Calculated properties

With r2SCAN, we obtain for tetragonal silver thiogallate an atomic volume of 21.5 Å³ per atom. Experimentally, it has a volume of 21.30 Å³/atom (diffraction).

With HSE06, we obtain for HfVO4 (hafnium vanadium oxide) (#12) (+0.8% isotropic strain within the (001) plane) a maximum site-projected spin moment of 1.012 μ_B, a strain energy of 1.436 meV atom⁻¹ and a mean in-plane stress (negative in compression) of 2.508 GPa.

With SevenNet-0 (machine-learned potential), we obtain for BaIn2SnO6 (barium indium tin oxide) (#148) an elastic constant C44 of 19.27 GPa, a ν_H of 0.308, a polycrystalline longitudinal elastic wave velocity v_l of 4.742 km/s, a v_t (polycrystal) of 2.498 km/s and a Debye temperature from elastic wave velocities of 320.8 K.

Calculations on epsilon1-Cu3Ge (Pmmn) (-1% biaxial strain in the (001) plane) with LDA yield a mean density of states in a window of roughly ±0.2 eV centred on E_F of 0.271 states/eV per atom.

With PBEsol, we obtain for intermetallic ScWNi (#74) an atomic volume of 15.7 Å³ per atom.

Calculations on zircon-type scandium vanadate with TPSS yield a median optical excitation energy of 6.593 eV.

Calculations on Ni8N (nickel nitride) (#225) (spins antiparallel between neighbouring (111) planes) with r2SCAN yield a magnetic moment per atom of 0.00 Bohr magnetons per atom.

Calculations on CuTaVO6 (P-1) (P-1 order with 67% unlike pairs) with LDA+U (remark: not the ground state) yield a magnetic moment per atom of 0.11 Bohr magnetons per atom.

With HSE06, we obtain for intermetallic Ti5Ru3Ga2 (#156) a mean density of states in a window of roughly ±0.2 eV centred on E_F of 0.606 states/eV per atom.

With r2SCAN, we obtain for intermetallic TaCoNiTi (#216) (remark: doubtful: the cells may be in different spin or electronic states, so their differences needn't come from the stated change) a modulus of rigidity (Hill average) of 75.90 GPa, an elastic constant C11 of 266.1 GPa, an elastic constant C12 of 145.7 GPa and an elastic constant C44 of 88.62 GPa.

With r2SCAN, we obtain for Ag3C (silver carbide) (#182) a ρ_calc of 8.943 g/cm^3, a mean nearest-neighbour distance of 2.198 Å, a unit-cell parameter a of 5.241 Å, a c-axis lattice parameter of 5.240 Å and a mean Ag-site bond distance (CN = 2) of 2.198 Å.

With r2SCAN+D3(BJ), we obtain for C7H3F2As (#11) (remark: doubtful: two programs disagree under rVV10) a lattice angle β of the conventional cell of 90.94 deg.

With evGW@r2SCAN, we obtain for Cs2NiTeO6 (#164) (at 12 GPa) a calculated band gap E_g of 4.93 eV.

With MACE-MPA-0 (machine-learned potential), we obtain for intermetallic OsFeNi4 (#47) an atomic volume of 11.7 Å³ per atom.

Calculations on Sc2FeCo3 (R-3m) with PBEsol yield a v_t (polycrystal) of 2.993 km/s and a Debye temperature from elastic wave velocities of 420.4 K.

With PBEsol, we obtain for intermetallic CrRhGa (#156) (remark: doubtful) an elastic constant C13 of 116.5 GPa, an elastic constant C33 of 306.7 GPa, an elastic constant C44 of 59.05 GPa, a maximum site-projected spin moment of 2.325 μ_B, a ν_H of 0.334 and a polycrystalline longitudinal elastic wave velocity v_l of 5.378 km/s.